Simulation summary

Ba2SrHf3O9 (Cmmm) / SevenNet-l3i5 (machine-learned potential) / E_form -3.4 eV per atom
CrSn2 (P6422) / DFT-PBE (remark: not the ground state) / volume 22 Å^3/atom; vs experimental value: CrSn2 (Fddd): volume 19.60 Å³/atom (diffraction)
ZrSeTe, two-dimensional structure, -1.5% biaxial strain in its plane / SevenNet-0 (machine-learned potential) / energy difference ΔE with respect to the unstrained lattice 2.609 meV atom⁻¹ / average in-plane stress (tensile positive) -0.651 N/m
LiMnF3 (R-3), -1% biaxial strain in the (11-20) plane / DFT (r2SCAN) / volume 11 Å^3/atom